DFT results

| Compound | Symmetry | Case | Theory | Result | observed |
|---|---|---|---|---|---|
| t-ZrO2 | - | +2.4% uniaxial strain along [110] | HSE06 | calculated smallest direct gap 5.611 eV | ZrO2 (tetragonal, P42/nmc): smallest direct gap 5.87 eV (film, nanostructure, 5 nm layers in Al2O3 nanolaminate, Al2O3 absorption subtracted, optical transmission and reflection) |
| Mn-Fe-Co-Ni compound MnFeCoNi | P4mm | - | PBEsol | volume 10.3 Å³/atom | - |
| ordered Ga0.5Al0.5P | R3m | - | PBE | bulk modulus 80 GPa | - |
| Pd | - | - | PBE | elastic constant C44 64.79 GPa; Poisson's ratio (Hill average) 0.382; longitudinal speed of sound in a polycrystal 4.423 km/s; transverse speed of sound in a polycrystal 1.934 km/s; elastic Debye temperature 261.9 K | C44 71.7 GPa (single crystal, 300 K, adiabatic), Poisson's ratio 0.39 (296 K, annealed), longitudinal speed of sound 4.68 km/s, transverse speed of sound 1900 m/s, or 1.9 km/s (fcc), Debye temperature 278.3 K (polycrystal, calorimetric, Heat capacity at 1.4-4.2 K) |